Simulation summary

* Pb6S5 (C2/m): PBEsol average DOS within approximately ±0.4 eV of the Fermi level 0.206 states/eV per atom
* SrMnSeO6 (P312), on the lattice of SrMnSO6: PBEsol total magnetic moment per atom 0.3 Bohr magnetons per atom
* tetragonal scandium nickel silicide (ScNi2Si3) (I4/mmm), +3% uniaxial strain along [100]: r2SCAN cell length c 23.19 Å, density ρ 4.775 g/cm^3, mean nearest-neighbour (NN) spacing 2.348 Å, shortest Sc–neighbor distance in the first coordination shell 2.908 Å, distance from scandium to the furthest atom in its first coordination sphere 3.040 Å, average transverse strain -0.596 %
* hexagonal W4GaGeC2 (P-6m2): MACE-MPA-0 (machine-learned potential) (remark: without LO-TO splitting) maximum zone-center phonon frequency (no LO-TO splitting) 354 cm⁻¹
* hexagonal molybdenum sulfide (MoS2) (P-6m2): r²SCAN+D3(BJ) onset energy of strong light absorption (abs. coeff. 10/μm) 1.952 eV, 589 nm reflectivity 39.62 %, refractive index at 589 nm 4.297, refractive index at 193 nm 1.675, Im(ñ) at 193 nm 2.553; vs observed: MoS2 (molybdenite, P63/mmc): refractive index 4.7 (at 589.3 nm)
* cubic molybdenum chloride (MoCl3) (Pm-3m), at 1 GPa: SCAN (remark: doubtful) Im(ñ) at 193 nm 1.427
* monoclinic Ti2NbMoCo4Al4 (Cm): r2SCAN mean atomic volume 13 A^3/atom
* FeNiAg2 (P4mm): PBEsol mean atomic volume 14 A^3/atom
* triclinic C10H18Br2N4O2Sn (P-1): r²SCAN+D3(BJ) density ρ 2.075 g/cm^3, mean nearest-neighbour (NN) spacing 1.188 Å, lattice constant a 6.966 Å, lattice constant b 7.423 Å, cell length c 8.319 Å, mean first-shell distance at the O site 1.273 Å
* triclinic C12H4I4Te2S4 (P-1): r²SCAN+D3(BJ)-ATM mean atomic volume 20 A^3/atom
* monoclinic Ga6PAs5 (C2), +1% uniaxial strain along [100]: GLLB-SC computed smallest valence-to-conduction band gap at the same k-point 1.121 eV
* tetragonal Mg3BN3 (P4/mmm): PBEsol (remark: doubtful: the gap is so narrow that the bands may be inverted) reciprocal of the direction-averaged inverse hole effective mass 0.752 m_e
* Cr2PtB2 (Immm): LDA (remark: not the ground state; doubtful) computed bandgap 0.0 eV
* monoclinic WCo4Au4 intermetallic (Cm): r2SCAN (remark: doubtful) ΔEf 0.3 eV atom⁻¹
* tetragonal CsNa2SbSe4 (I-42m), +1.6% uniaxial strain along [100]: HSE06 me* 0.80 m_e
* rhombohedral palladium cobalt rhodium oxide (PdCo2RhO6) (R3), R3 order with 75% unlike pairs: PBEsol total magnetic moment per atom 0.1 Bohr magnetons per atom
* rhombohedral Sc4PdPt2Ga intermetallic (R-3m): HSE12s average DOS within approximately ±0.2 eV of the Fermi level 0.473 states/eV per atom
* SrRuAs (P4/nmm): rVV10 lowest q = 0 optical phonon frequency ν_opt (minus sign if imaginary) 86.82 cm⁻¹
* tetragonal Co3Ni2 intermetallic (P4/mmm), +0.75% biaxial strain in the (110) plane: PBEsol average DOS within approximately ±0.2 eV of the Fermi level 1.111 states/eV per atom, near-EF spin polarization -72.44 %, maximum atom-resolved spin moment 1.724 μ_B, E(ε) − E(0) 0.983 meV/atom, average in-plane stress (σxx + σyy)/2 (tensile > 0) 2.030 GPa
* cubic strontium iron chromium selenide (Sr2FeCrSe6) (Fm-3m), at 4 GPa: PBEsol average DOS within approximately ±0.2 eV of the Fermi level 0.892 states/eV per atom, near-EF spin polarization 13.06 %, maximum atom-resolved spin moment 2.657 μ_B
* Mg2GaAl3O8 (R3m), -2.4% biaxial strain in the (10-10) plane: HSE06 computed smallest valence-to-conduction band gap at the same k-point 5.793 eV, E(ε) − E(0) 14.54 meV/atom, average in-plane stress (σxx + σyy)/2 (tensile > 0) -10.16 GPa
* orthorhombic copper chromium oxide (CuCrO4) (Cmcm): PBEsol near-EF spin polarization -49.40 %, maximum atom-resolved spin moment 0.574 μ_B
* Al4PSb3 (R3m): SevenNet-l3i5 (machine-learned potential) mean atomic volume 28 A^3/atom
* monoclinic hafnium tungsten vanadium carbide (HfWV2C4) (C2/m): BEEF-vdW ΔEf -0.4 eV atom⁻¹
* tetragonal ruthenium gold oxide (RuAu2O5) (I4mm): r²SCAN+rVV10 average DOS within approximately ±0.2 eV of the Fermi level 0.221 states/eV per atom
* tetragonal chromium boride (Cr5B3) (I4/mcm): MACE-MPA-0 (machine-learned potential) mean atomic volume 9 A^3/atom; vs observed: volume 9.91 Å³/atom (diffraction)
* Rb2NaTa3O9 (P-3m1): DD-PBE0 computed bandgap 3.6 eV
* monoclinic barium indium oxide (Ba2In2O5) (C2/m): LDA (remark: doubtful: it includes the strain energy of another functional's geometry) ΔEf -2.3 eV atom⁻¹
* rhombohedral silver copper selenide (Ag3CuSe2) (R-3m): LDA (remark: doubtful: it includes the strain energy of another functional's geometry) ΔE (vs. R32 phase) 251.4 meV/atom
* tetragonal gold gallium sulfide (AuGaS2) (I-42d): PBEsol (remark: without LO-TO splitting) maximum zone-center phonon frequency (no LO-TO splitting) 346 cm⁻¹
* Pb2SnCdTe4 (R3m), R3m order with 30% unlike pairs: LDA (remark: doubtful: it includes the strain energy of another functional's geometry) relative energy vs. R-3m ordering 2.363 meV/atom
* hexagonal titanium gallium nitride (Ti3GaN2) (P6_3/mmc): r2SCAN ΔEf -1.5 eV atom⁻¹